With WC, we obtain for rhombohedral Ba2CdTeO6 (space group No. 148) a calculated smallest direct gap of 1.130 eV. When Ba2CdTeO6 (I4/m) is measured, the band gap is 3.3 eV (powder, diffuse reflectance). With DD-PBE0, we obtain for LiLa2CuO2S2 (space group P-4m2) a calculated smallest direct gap of 3.490 eV. Calculations on BaSnO3 (space group R-3c) (on the lattice of PbSnO3) with GW (G0W0@PBE) yield a calculated smallest direct gap of 2.970 eV. In experiments on unstrained BaSnO3 (cubic perovskite, Pm-3m), the smallest direct gap is 3.5 eV (approximate). With HSE, we obtain for tetragonal Al3BN2P2 (space group No. 115) (+2.4% biaxial strain in the (001) plane, other dimensions held) a calculated smallest direct gap of 1.325 eV, an energy relative to the unstrained cell of 16.07 meV/atom and a mean in-plane stress, positive in tension of 7.980 GPa. With PBE0-1/3, we obtain for tetragonal Al4NPAs2 (space group No. 115) a calculated smallest direct gap of 2.609 eV. Calculations on LuNbO4 (space group Cmcm) with MVS yield a calculated smallest direct gap of 4.980 eV. Calculations on tetragonal Sr2IrH5 (space group No. 107) (+3.6% uniaxial strain along [001], other dimensions held) with PBEsol+D3(BJ) yield a calculated smallest direct gap of 0.705 eV. Calculations on Cs2AuCl (space group Cmcm) (+2.4% biaxial strain in the (001) plane) with HSE yield a calculated smallest direct gap of 0.900 eV, an energy relative to the unstrained cell of 2.910 meV/atom and a mean in-plane stress, positive in tension of 0.435 GPa. Calculations on B1 ZnO (-1.5% uniaxial strain along [111], other dimensions held) with HSE yield a calculated smallest direct gap of 4.028 eV. In the lab, unstrained ZnO (wurtzite, P63mc) shows a band gap of 3.37 eV. With GW (G0W0@HSE06), we obtain for trigonal Na3In3SeS5 (space group No. 157) (at 1.5 GPa) a calculated smallest direct gap of 3.481 eV. Calculations on rhombohedral Ge2SeTe (space group No. 160) (+3% uniaxial strain along [1-100], other dimensions held) with r²SCAN0 yield a calculated smallest direct gap of 2.072 eV. Calculations on HgZn3S4 (space group P-43m) with GGA-PBEsol yield a calculated smallest direct gap of 1.250 eV. Calculations on trigonal Hf2SnS2Se4 (space group No. 156) with MN15 yield a calculated smallest direct gap of 3.432 eV. With CAM-B3LYP, we obtain for rhombohedral MgTe (space group No. 166) (-3% uniaxial strain along [11-20], other dimensions held) a calculated smallest direct gap of 5.715 eV. Experimentally, unstrained MgTe (F-43m) has a band gap of 3.6 eV. Calculations on tetragonal CdZnSn2Sb4 (space group No. 82) (at 4.5 GPa) with GGA-PBEsol (remark: doubtful: the gap is so narrow that the bands may be crossed or inverted) yield a calculated smallest direct gap of 0.044 eV. Calculations on LN-type ZnTiO3 (-0.8% uniaxial strain along [1-100]) with DD-RSH-CAM yield a calculated smallest direct gap of 5.890 eV. In experiments on unstrained ZnTiO3 (R-3), the band gap is 3.1 eV. With HSE06@PBE, we obtain for tetragonal InAl2PAs2 (space group No. 119) (on the lattice of GaAl2PAs2) a calculated smallest direct gap of 2.081 eV. With GW (G0W0@r²SCAN), we obtain for BeCdO2 (space group I-42d) (at 3 GPa) a calculated smallest direct gap of 3.251 eV. With HSE, we obtain for alpha-cristobalite SiO2 (+2% biaxial strain in the (100) plane, other dimensions held) a calculated smallest direct gap of 7.332 eV. Experiment gives unstrained SiO2 (P42/mnm) an optical gap of 8.75 eV (single crystal, 290 K, optical absorption threshold). Calculations on orthorhombic RbBa2TaO5 (space group No. 71) (+1.6% biaxial strain in the (010) plane) with evGW0@PBEsol yield a calculated smallest direct gap of 4.741 eV. Calculations on tetragonal Sn2GeSi (space group No. 115) (-1.5% biaxial strain in the (001) plane) with evGW@r²SCAN (remark: doubtful) yield a calculated smallest direct gap of 0.801 eV. Calculations on tetragonal ZnSiN2 (space group No. 122) (at 10 GPa) with evGW0@PBEsol yield a calculated smallest direct gap of 4.900 eV. With rVV10, we obtain for orthorhombic IBr (space group No. 63) (remark: doubtful: it relaxed to a cell whose proportions differ from the given one's by over 8%) a calculated smallest direct gap of 1.062 eV. With GGA-PBEsol, we obtain for cubic Li3N (space group No. 221) (+2% uniaxial strain along [001]) a calculated smallest direct gap of 1.607 eV. Calculations on orthorhombic In6PSb5 (space group No. 21) (at 1.5 GPa) with r²SCANh yield a calculated smallest direct gap of 0.690 eV. Calculations on orthorhombic Mg2ZnCd2O5 (space group No. 44) with TM yield a calculated smallest direct gap of 0.644 eV. With GGA-PBEsol, we obtain for InAl5N4As2 (space group R3) (+0.8% biaxial strain in the (0001) plane) a calculated smallest direct gap of 1.415 eV. Calculations on Rb2SeCl4IBr (space group I4mm) (+1.2% biaxial strain in the (110) plane) with r²SCAN yield a calculated smallest direct gap of 2.296 eV. With DD-RSH-CAM, we obtain for rhombohedral Zn2Mg2SeTe3 (space group No. 160) a calculated smallest direct gap of 2.961 eV. Calculations on rhombohedral ZnAl2GeO6 (space group No. 146) with DD-r²SCANH yield a calculated smallest direct gap of 7.153 eV. Calculations on beta-Bi2Ti4O11 with LDA+U yield a calculated smallest direct gap of 2.856 eV. With HSE, we obtain for MgLa2GeO6 (space group R-3) a calculated smallest direct gap of 6.304 eV.